Simulation summary

[DFT-PBE] RhCo (#187), (112̄0) surface plane, slab thickness = 8.0 Å: electron work function = 4.41 eV
[MACE-MPA-0 (machine-learned potential)] TiGe₃As₄O₂ (#1): VRH shear modulus G = 14.83 GPa, VRH Young's modulus = 36.54 GPa, Γ-point frequency of the computational cell's topmost phonon branch = 680.6 1/cm, ν_H = 0.232, longitudinal sound velocity v_l (polycrystalline) = 3.171 km/s, shear sound speed (polycrystalline) = 1.873 km/s
[DFT (LDA)] In4NAs3 (R3m), (11-20) surface, 8.1 Å film: calculated direct gap E_g,dir = 0.609 eV
[HSE06@PBE] tantalum(V) oxide (#65), (010) surface plane, slab thickness = 6.5 Å: ionisation energy = 6.82 eV
[DFT-PBEsol] ordered Mg₀.₂₅Zn₀.₇₅F₂ (#71): bulk modulus K = 107 GPa
[DFT-PBEsol] MnRh2O4 (Fd-3m), neutral Rh vacancy, 28-atom cell, from the pure elements (remark: doubtful): E_form = 0.23 eV
[DFT-PBE] GaAlO3 (R32), neutral O vacancy (site 2 of 2), 40-atom cell: calculated widest DOS gap near the Fermi level E_F = 3.066 eV, calculated energy gap between occupied and unoccupied states = 3.066 eV [experiment: GaAlO3 (alloy, R-3c): band gap 6.45 eV (film, XPS energy-loss onset)]
[DFT-PBE] CrAu₄ (#87), (110) surface plane, slab thickness = 4.6 Å: D(E) averaged from about 0.2 eV below to about 0.2 eV above E_F = 0.536 states/eV per atom, spin polarisation of the electronic states near the Fermi level = 47.55 %
[DFT-PBEsol] TaNbMo₂Ir₄Si₄ (#6): D_calc = 13.02 g/cm³, average nearest-neighbor distance = 2.440 Å, unit-cell edge length a = 6.306 Å, cell length b = 3.798 Å, c-axis length = 7.175 Å, conventional unit cell angle β = 90.05 °
[MACE-MPA-0 (machine-learned potential)] ordered Si₀.₅Ge₀.₅ (#38), (010) surface plane, hydrogen-terminated film, 9.9 Å thick: γ (relative to bulk and molecular H₂) = 0.182 J/m2
[PBEsol+D3] KLiBi₂O₆ (#155) (remark: doubtful: the cell and its end members may not have kept one structure): mixing energy relative to LiBiO₃ and KBiO₃ in the R3̄c structure = 67.69 meV per atom
[PET-MAD-S 1.6 (machine-learned potential)] ordered Al₀.₂₅Ga₀.₇₅F₃ (#229): bulk modulus K = 128 GPa
[DFT (LDA)] 3R-tantalum(IV) sulfide, isolated sheet, thickness 1 layer: energy of cleavage = 0.25 J/m2
[RPBE] InGa4Sb5 (R3m), (11-20) surface, 4.4 Å film: calculated bandgap = 1.16 eV
[DFT-PBE] Zr3N2 (R-3c), (0001) surface, 10.5 Å film: electron work function = 4.41 eV
[DFT-PBE] cobalt digermanide (#164): D(E) averaged from about 0.2 eV below to about 0.2 eV above E_F = 0.701 states/eV per atom, spin polarisation of the electronic states near the Fermi level = -15.40 %, maximum site-projected spin moment = 0.319 Bohr magnetons